YSc2InC (P4/mmm) was studied in MACE-MPA-0 (machine-learned potential), where its bulk modulus equals 88 GPa.

CuAu-type IrNb was studied in r2SCAN, where its bulk modulus equals 277 GPa. As measured, it has a bulk modulus of 301 GPa (CuAu type).

Within SevenNet-l3i5 (machine-learned potential), Ni3Pt4Cu (P4/mmm) is found to have a bulk modulus of 201 GPa.

Within r2SCAN, InIrS$_{4}$ (P2/m) (same cell size and shape as IrAuS$_{4}$) is found to have a bulk modulus of 58 GPa.

RbCuF6 (R-3) was studied in PET-MAD-S 1.6 (machine-learned potential), where its bulk modulus equals 17 GPa.

Within PBEsol, Pt$_{4}$MnNb$_{5}$ (P4/mmm) is found to have a bulk modulus of 246 GPa.

Li$_{3}$Ni$_{12}$Co (P4/mmm) was studied in PBEsol, where its bulk modulus equals 167 GPa.

Within PBEsol, Ti$_{3}$N$_{4}$ (Pnma) is found to have a bulk modulus of 236 GPa. In the lab, Ti3N4 (I-43d) shows a bulk modulus of 290 GPa (X-ray P-V equation of state in a diamond anvil cell).

Within r2SCAN+D3(BJ), VHfSe$_{2}$Te$_{2}$ (Cm) is found to have a bulk modulus of 32 GPa.

AgNb$_{3}$Ta$_{2}$ (Cmmm) was studied in HSE06, where its bulk modulus equals 171 GPa.

RaP$_{2}$O$_{6}$ (P$\bar{3}$1m) was studied in HSE06, where its bulk modulus equals 152 GPa.

InAlS3 (R3c) was studied in MACE-MPA-0 (machine-learned potential), where its bulk modulus equals 81 GPa.

Within MACE-MPA-0 (machine-learned potential), Pt$_{5}$Mn (Cmmm) is found to have a bulk modulus of 233 GPa.

InZn$_{2}$LaMg (C2) was studied in MACE-MPA-0 (machine-learned potential), where its bulk modulus equals 58 GPa.

Within MACE-MPA-0 (machine-learned potential), Ni$_{3}$Co$_{3}$W$_{2}$ (R32) is found to have a bulk modulus of 273 GPa.

Pd$_{4}$ZrHf$_{2}$Ge$_{2}$Si$_{2}$ (Immm) (same cell size and shape as Hf$_{2}$ZrNi$_{4}$Ge$_{2}$Si$_{2}$) was studied in PBEsol, where its bulk modulus equals 306 GPa.